Task: estimate the DFT (PBEsol) result for NiLu (Pnma).
Answer: volume 17.9 Å³/atom

Q: What does vdW-DF-cx give for W2Ta (P6_3/mmc)?
A: The volume is 17.1 Å³/atom.

Task: estimate the EAM (force field) result for NiPdCo3 (Cmcm).
Answer: volume 12.0 Å³/atom

Task: estimate the DFT (PBEsol) result for WTa2ZrC4 (I-4m2).
Answer: volume 11.1 Å³/atom

Task: estimate the r2SCAN meta-GGA result for TiNi (Immm).
Answer: volume 13.6 Å³/atom
When TiNi (P21/m) is measured, the volume is 13.70 Å³/atom (diffraction).

Task: estimate the DFT (PBEsol) result for niobium (Nb) (P6_3/mmc).
Answer: volume 18.3 Å³/atom
When Nb (Im-3m) is measured, the volume is 18.56 Å³/atom (diffraction).

Q: What does PET-OMat-S (machine-learned potential) give for iridium tetrafluoride (IrF4) (Fdd2)?
A: The volume is 13.8 Å³/atom.

Task: estimate the HSE06 hybrid DFT result for SbScO3 (R3m).
Answer: volume 14.9 Å³/atom

Task: estimate the DFT (PBEsol) result for ordered Sc0.75In0.25N (Pmmn).
Answer: volume 11.5 Å³/atom

Task: estimate the PET-OMat-S (machine-learned potential) result for HfTa2NbN4 (P3m1).
Answer: volume 11.0 Å³/atom

Q: What does DFT (PBEsol) give for 2H-barium nickelate (P6_3/mmc)?
A: The volume is 12.9 Å³/atom.
In the lab, it shows a volume of 13.20 Å³/atom (diffraction).

Q: What does PET-OMAD-S (machine-learned potential) give for Pb3SeTe2 (P4/nmm)?
A: The volume is 31.9 Å³/atom.

Q: What does HSE06 hybrid DFT give for Ca6SeTe2S3 (C2)?
A: The volume is 26.8 Å³/atom.

Q: What does Stillinger-Weber (force field) give for Zn2CdS2Se (P6_3mc)?
A: The volume is 22.4 Å³/atom.

Q: What does DFT (PBEsol) give for Al3BP3As (Pmm2)?
A: The volume is 18.6 Å³/atom.

Q: What does SevenNet-0 (machine-learned potential) give for NiRb2Sb2 (Cmcm)?
A: The volume is 33.4 Å³/atom.

Task: estimate the PET-OMat-S (machine-learned potential) result for NiIr3 (Pmmm).
Answer: volume 13.7 Å³/atom

Task: estimate the MACE-MPA-0 (machine-learned potential) result for SrPdP (Amm2).
Answer: volume 22.2 Å³/atom

Task: estimate the SevenNet-0 (machine-learned potential) result for AlRuLa2O6 (R-3).
Answer: volume 12.0 Å³/atom

Q: What does r2SCAN+D3(BJ) give for V2TiHfSe8 (C2/m)?
A: The volume is 21.9 Å³/atom.

Q: What does PET-MAD-S 1.6 (machine-learned potential) give for Au6Zr2Sc (C2/m)?
A: The volume is 18.8 Å³/atom.

Task: estimate the r2SCAN meta-GGA result for Au4CsRbAs2 (F222).
Answer: volume 34.5 Å³/atom

Q: What does DFT (PBEsol) give for Cu8Ag (R-3)?
A: The volume is 12.0 Å³/atom.

Q: What does r2SCAN meta-GGA give for zinc germanate (Zn2GeO4) (R-3)?
A: The volume is 13.3 Å³/atom.
Measurements on it find a volume of 13.41 Å³/atom (diffraction).

Task: estimate the r2SCAN meta-GGA result for AuPt8 (Immm).
Answer: volume 15.5 Å³/atom

Task: estimate the r2SCAN meta-GGA result for PtCo4PdCu2 (P4/mmm).
Answer: volume 12.3 Å³/atom

Q: What does SevenNet-0 (machine-learned potential) give for Al2CaSrO5 (Cm)?
A: The volume is 12.3 Å³/atom.

Task: estimate the r2SCAN meta-GGA result for VFe4Pt5 (P4/mmm).
Answer: volume 13.9 Å³/atom

Q: What does MACE-MPA-0 (machine-learned potential) give for BaOsCoO6 (P312)?
A: The volume is 14.7 Å³/atom.

Task: estimate the DFT (PBEsol) result for Al2Ru3Mo (P4/mmm).
Answer: volume 13.6 Å³/atom

Task: estimate the PET-MAD-S 1.6 (machine-learned potential) result for AlMg2NaSe4 (I-42m).
Answer: volume 26.4 Å³/atom

Task: estimate the r2SCAN meta-GGA result for ZrHf3C2N2 (C2/m).
Answer: volume 12.2 Å³/atom